Computed values

α-Sn (Fd-3m) (-2% uniaxial strain along [111]) was studied in GFN1-xTB (tight binding) (remark: without LO-TO splitting), where its highest-frequency Γ mode without LO–TO splitting equals 219 cm-1. In the lab, Sn (alpha (diamond cubic), Fd-3m) shows a highest zone-centre phonon of 196.7 cm⁻¹ (film, 300 K, Raman mapping).

Within PET-OMAD-S (machine-learned potential), AuGaLi₂ (F-43m, No. 216) (remark: without LO-TO splitting) is found to have a highest-frequency Γ mode without LO–TO splitting of 399 cm-1.